When B2NP (R3m) (+2% biaxial strain in the (0001) plane) is calculated with GFN1-xTB (tight binding), the theoretical bandgap is 0.97 eV.

We ran PBEsol on CoNiCu2 (Imm2) (+1.5% uniaxial strain along [001]) and found that its theoretical bandgap is 0.00 eV.

When ordered MoS0.5Se1.5 (P-3m1) (P-3m1 order with 5% unlike pairs) is calculated with GFN1-xTB (tight binding) (remark: doubtful: it relaxed to a cell whose proportions differ from the given one's by over 8%), the theoretical bandgap is 0.83 eV.

When In2SeS (P3m1) (P3m1 order with 33% unlike pairs) is calculated with HSE06@PBE, the theoretical bandgap is 1.07 eV.

We ran HSE03 on ordered Si0.5Ge0.5 (P-3m1) and found that its theoretical bandgap is 0.87 eV. Measurements on Si0.5Ge0.5 (alloy, amorphous) find an optical gap of 1.45 eV (film, hydrogenated a-Si,Ge:H, about 50 at.% Ge, glow discharge, Tauc plot).

When CoNi2Cu (P4mm) (-3% biaxial strain in the (001) plane) is calculated with LDA, the theoretical bandgap is 0.00 eV.

We ran LAK on α-quartz silica (P3221) (+0.5% biaxial strain in the (0001) plane) and found that its theoretical bandgap is 6.52 eV. As measured, unstrained SiO2 (hexagonal, P3121) has a band gap of 8.9 eV (direct).

When ordered Hf0.6Zr0.4N (R-3m) (-1.5% uniaxial strain along [010]) is calculated with PBE, the theoretical bandgap is 0.00 eV.

We ran HSE06@PBE on a two-dimensional structure of ZrMo2O8 (zirconium molybdate) (+2% biaxial strain in its plane) and found that its theoretical bandgap is 5.05 eV.

We ran PW91 on ordered BaHf0.5Ti0.5O3 (P4/mmm) (at 8 GPa) and found that its theoretical bandgap is 2.35 eV. As measured, BaHf0.5Ti0.5O3 (alloy, amorphous) has an optical gap of 4.6 eV (film, spectroscopic ellipsometry).

We ran PBE0 on TiSiC2 (P3m1) (-2.4% uniaxial strain along [11-20]) and found that its theoretical bandgap is 1.96 eV.

We ran HSE06@PBE on Sn3SSe5 (R3) (+1.5% biaxial strain in the (0001) plane, other dimensions held) and found that its theoretical bandgap is 1.06 eV. As measured, unstrained Sn3SSe5 (alloy, P-3m1) has an optical gap of 1.41 eV (300 K, piezoreflectance).

When orthorhombic potassium niobate is calculated with GW (G₀W₀@PBE), the theoretical bandgap is 3.57 eV.

When ordered Sn0.25Ge0.75 (R3m) is calculated with PBE+D3(BJ), the theoretical bandgap is 0.00 eV.

When YTiAl2O6 (I-42m) (on the lattice of YLuAl2O6) is calculated with r2SCAN, the theoretical bandgap is 0.58 eV.

We ran HSE06 on NbMoN2 (P-3m1) and found that its theoretical bandgap is 0.00 eV.

When YNbO4 (P21) (-1% biaxial strain in the (001) plane) is calculated with GW (G₀W₀@PBE), the theoretical bandgap is 4.09 eV. Measurements on unstrained YNbO4 (monoclinic fergusonite, C2/c) find a band gap of 4.56 eV (powder, 300 K, diffuse reflectance).

We ran SCAN on kyanite (Al2SiO5) (+3% uniaxial strain along [001]) and found that its theoretical bandgap is 6.33 eV. In experiments on unstrained Al2SiO5 (kyanite, P-1), the band gap is 9.4 eV (300 K, normal-incidence specular reflectance).

When Hf3ZrO8 (I-42m) (-1% uniaxial strain along [001]) is calculated with PBEsol, the theoretical bandgap is 4.28 eV.

We ran HSE06 on WPtSe4 (P3m1) and found that its theoretical bandgap is 0.00 eV.

When ZnWO4 (zinc tungstate) (F-43m) (on the lattice of ZnTeO4) is calculated with PBE0@PBE, the theoretical bandgap is 7.43 eV.

When TiSiN2O (Cc) is calculated with B3LYP, the theoretical bandgap is 4.12 eV.

When K2Sb2Al2O7 (P-3m1) (+3.6% shear strain between [1-100] and [0001]) is calculated with HSE06@PBE, the theoretical bandgap is 4.46 eV.

We ran LDA on Ti4CdSnC2 (P-6m2) (+2.4% biaxial strain in the (0001) plane) and found that its theoretical bandgap is 0.00 eV.

When ordered W0.5Mo0.5O3 (Amm2) (+2.25% shear strain between [010] and [001]) is calculated with PBE, the theoretical bandgap is 1.41 eV.

We ran LDA on rutile titanium dioxide (+3% uniaxial strain along [001]) and found that its theoretical bandgap is 1.72 eV. As measured, unstrained TiO2 (rutile, P42/mnm) has a band gap of 3.1 eV (bulk).

When Pt5SbPb (P4/mmm) is calculated with r2SCAN, the theoretical bandgap is 0.00 eV.

We ran PBEsol on zinc-blende FeN (F-43m) (-0.8% uniaxial strain along [110]) and found that its theoretical bandgap is 0.00 eV.

When ordered W0.5Mo0.5N (P-3m1) (+2% biaxial strain in the (0001) plane) is calculated with WC, the theoretical bandgap is 0.00 eV.

When HgSTe4 (Pmmn) (at 6 GPa) is calculated with PBE, the theoretical bandgap is 0.00 eV.

When ordered Ge0.5Si0.5O2 (Cm) (-2% biaxial strain in the (100) plane) is calculated with HSE06@PBE, the theoretical bandgap is 6.03 eV.

When Mo2IrCo (P3m1) (+1% biaxial strain in the (0001) plane, other dimensions held) is calculated with PBEsol, the theoretical bandgap is 0.00 eV.